formula & symmetry & case & method & remark & result & experiment \\
\hline
Sb$_2$SeTe$_2$ & R3m, no. 160 & uniaxial strain ε = -0.5% along [1$\bar{1}$00] & r2SCAN+D3(BJ) & - & calculated band gap 0.23 eV & unstrained Sb2SeTe2 (R-3m): band gap = 0.34 eV (296 K, optical transmission) \\
tulameenite (FePt$_2$Cu) & - & - & MACE-MPA-0 (machine-learned potential) & not the ground state & volume 14.0 Å³/atom & - \\
Hf4ZrC5 & I4/mmm & +1.5% biaxial strain in the (001) plane & PBE & - & lattice constant a 3.345 Å; lattice constant c 23.15 Å; density 11.09 g/cm³; mean distance to the nearest neighbour 2.310 Å; shortest distance from Zr to its first shell of neighbours 2.334 Å; longest distance from Zr to its first shell of neighbours 2.365 Å & - \\
ZnSnO$_2$ & Pmm2, no. 25 & - & PBE+D3(BJ) & - & energy of formation -1.15 eV/atom & - \\
TiAl$_3$C$_3$ & P6$_3$/mmc, no. 194 & - & PBEsol & - & density of states within about 0.4 eV of the Fermi level 0.226 states/eV per atom & - \\
orthorhombic BiF$_3$ & - & - & PBEsol & - & mean electron mass 1.18 m_e & - \\
MoTiCa2O6 & P4/mmm & - & PBEsol & - & density of states within about 0.2 eV of the Fermi level 0.239 states/eV per atom & - \\
CrNbS$_4$ & P$\bar{6}$m2, no. 187 & +0.5% isotropic strain within the (0001) plane & rev-vdW-DF2 & doubtful & volume 18.0 Å³/atom & - \\
Pb$_5$HfV$_4$O$_{15}$ & Pmm2, no. 25 & - & r2SCAN & - & net moment 0.00 μB/atom & - \\
rhombohedral BaTiO$_3$ & R3m, no. 160 & +2.4% isotropic strain within the (0001) plane & LDA & - & calculated smallest direct gap 2.723 eV & unstrained BaTiO3 (tetragonal, P4mm): smallest direct gap = 3.05 eV (single crystal, 298 K, from k^2 extrapolation, optical absorption edge) \\
Ga$_2$LuAlO$_6$ & R3, no. 146 & - & SevenNet-0 (machine-learned potential) & - & energy of formation -2.58 eV/atom & - \\
TiPS$_3$ & R$\bar{3}$, no. 148 & -2% isotropic strain within the (0001) plane & LDA & - & calculated band gap 0.00 eV & - \\
zinc-blende BeS & - & uniaxial strain ε = -1% along [001] & PBE & - & lowest optical phonon at the zone centre (negative if imaginary) 559.3 cm⁻¹; mean electronic relative permittivity 5.269; long-wavelength refractive index (mean over directions) 2.296; birefringence (extraordinary less ordinary index) -0.009 & - \\
HfNiGe & F$\bar{4}$3m, no. 216 & +2% isotropic strain within the (001) plane & PBEsol & - & volume 16.5 Å³/atom & - \\
CuAlSe$_2$ & Amm2, no. 38 & -1% isotropic strain within the (001) plane & rev-vdW-DF2 & - & calculated band gap 0.00 eV & unstrained CuAlSe2 (I-42d): band gap = 2.61 eV (diffuse reflectance) \\
Al2SeS & R3m & at 6 GPa & MS2 & - & calculated smallest direct gap 2.731 eV & - \\